Simulation summary

Compound, Symmetry, System, lab value, Method, Remark, Volume per atom [Å³/atom]
rhombohedral BaSr2Ca3As6, "R32, rhombohedral", -, -, SCAN, -, 29.6
tetragonal Mg2ZrRh4Ge, "P4/mmm, tetragonal", -, -, HSE, -, 14.8
trigonal GeSiC, "P3m1, trigonal", -, -, r²SCAN, -, 14.0
monoclinic LuScAu2O6, "P2/m, monoclinic", -, -, GGA-PBEsol, -, 13.3
CsK2Br3, Immm, at 4 GPa, -, LAK, -, 34.0
tetragonal NbRh4Al5, "P4/mmm, tetragonal", -, -, r²SCAN, -, 13.9
tetragonal Ga2GeSe, "I-42d, tetragonal", -, -, r²SCAN+D3(BJ), -, 23.4
trigonal InGa2N2As, "P3m1, trigonal", external pressure of 15 GPa, -, PET-OMat-S (machine-learned potential), -, 14.9
trigonal ordered Sn0.125Ge0.75Si0.125, "P3m1, trigonal", external pressure of 0.5 GPa, -, PET-MAD-S 1.6 (machine-learned potential), -, 23.9
trigonal ordered MgS0.5Te0.5, "P3m1, trigonal", "biaxial ε_∥ = +1.5%, (0001) plane", -, GGA-PBEsol, -, 27.9
BTeF, Amm2, -, -, PBEsol+D3(BJ), doubtful: it relaxed to a cell whose proportions differ from the given one's by over 8%, 22.1
tetragonal Nb5WSn2, "P-4m2, tetragonal", -, -, r²SCAN, -, 18.2
tetragonal Hf2Nb2Zn, "I4/mmm, tetragonal", -, -, r²SCAN, -, 18.8
Cu3Au-type NbIr3, -, uniaxial [110] strain of +2%, unstrained NbIr3 (Pm-3m): volume = 14.75 Å³/atom (diffraction), LDA, -, 14.6
rock-salt magnesium selenide, -, -, -, GGA-PBEsol, -, 20.2
trigonal Ge5Si2C, "P3m1, trigonal", uniaxial [11-20] strain of +1.5%, -, SevenNet-0 (machine-learned potential), -, 19.5
trigonal In5GaAs3Bi3, "P3m1, trigonal", -, -, GGA-PBEsol, -, 31.9
tetragonal ZrIr2Li, "P4/mmm, tetragonal", -, -, GGA-PBEsol, -, 14.9
hexagonal Ba2PdAuP2, "P-6m2, hexagonal", -, -, GGA-PBEsol, -, 24.2
Rb2SeCl4Br2, I4/mmm, -, -, PBEsol+D3(BJ)-ATM, -, 27.2
hexagonal YCuP, "P-6m2, hexagonal", -, -, LDA, -, 16.6
BiSbO3, Pna21, -, -, r²SCAN, -, 17.7
monoclinic SbNSe, "P21/c, monoclinic", -, -, r²SCAN+D3(BJ), doubtful: it relaxed to a cell whose proportions differ from the given one's by over 8%, 32.5
orthorhombic ordered WSi0.75Ge1.25, "Imm2, orthorhombic", -, -, HSE, -, 14.3